| formula | symmetry | case | theory | remark | cell volume per atom [Å³/atom] | experiment |
|---|---|---|---|---|---|---|
| GeSc2Sb2Te7 | P3m1 | - | rVV10 | - | 31.6 | - |
| A-lanthanum(III) oxide | - | - | PET-OMAD-S (machine-learned potential) | doubtful: it relaxed to a cell whose proportions differ from the given one's by over 8% | 15.8 | La2O3 (Ia-3): volume = 18.62 Å³/atom (diffraction) |
| Fe₇Ni | P6̄m2, #187 | under uniaxial strain of -1% in the [0001] direction | PET-OMat-S (machine-learned potential) | - | 10.3 | - |
| WOs₂Al | Fm3̄m, #225 | - | PBE | - | 14.6 | - |
| CSi₃ | P3m1, #156 | - | GFN1-xTB (tight binding) | - | 16.3 | - |
| SrPbSn₂O₆ | P4/mmm, #123 | - | PBEsol | - | 13.4 | - |
| Y₂ScInN₄ | I4/mmm, #139 | - | SevenNet-l3i5 (machine-learned potential) | - | 13.7 | - |
| Zn8S5Se3 | P3m1 | - | Stillinger-Weber (force field) | - | 21.0 | - |
| CsVAs2O8 | C2/m | - | PBE+U | - | 17.5 | - |
| Ta₂NbMoC₃ | R3m, #160 | P = 10 GPa | MACE-MPA-0 (machine-learned potential) | - | 11.7 | - |
| Heusler AlTaRu2 | Fm-3m | - | PET-OMAD-S (machine-learned potential) | - | 14.3 | - |
| HfTiSi₄ | Amm2, #38 | - | PET-OMAD-S (machine-learned potential) | - | 14.9 | - |
| NiVTe4 | P21/m | -2.4% uniaxial strain along [010] | PBEsol | - | 23.6 | - |
| InAlO₃ | P6₃/mmc, #194 | under uniaxial strain of -0.5% in the [0001] direction | PET-OMat-S (machine-learned potential) | - | 11.2 | - |
| AgMgAuSn | F4̄3m, #216 | P = 1.5 GPa | PBE | - | 19.8 | - |
| rock-salt AlP | Fm-3m | - | PBEsol | - | 16.0 | - |
| MgZn₃O₄ | Cm, #8 | under biaxial strain of -4.5% in the (100) plane | PBE | - | 11.7 | - |
| PbGeSiN₄ | I2₁2₁2₁, #24 | - | PET-OMAD-S (machine-learned potential) | - | 12.4 | - |
| In₃AlO₆ | Cm, #8 | - | PBE | - | 12.7 | - |
| GaAl5 | C2/m | - | SevenNet-0 (machine-learned potential) | - | 16.7 | - |
| PdNiGe₂ | Pmn2₁, #31 | - | r2SCAN | - | 14.8 | - |
| hexagonal LaCl3 | P63/m | -2.4% biaxial strain in the (0001) plane | PBEsol | - | 25.0 | - |
| As₂Sb₂SeTe₅ | Pm, #6 | - | SevenNet-0+D3(BJ) (machine-learned potential) | - | 28.5 | - |
| SnSi₉C₂ | Cm, #8 | under uniaxial strain of -2% in the [010] direction | PET-OMat-S (machine-learned potential) | - | 17.3 | - |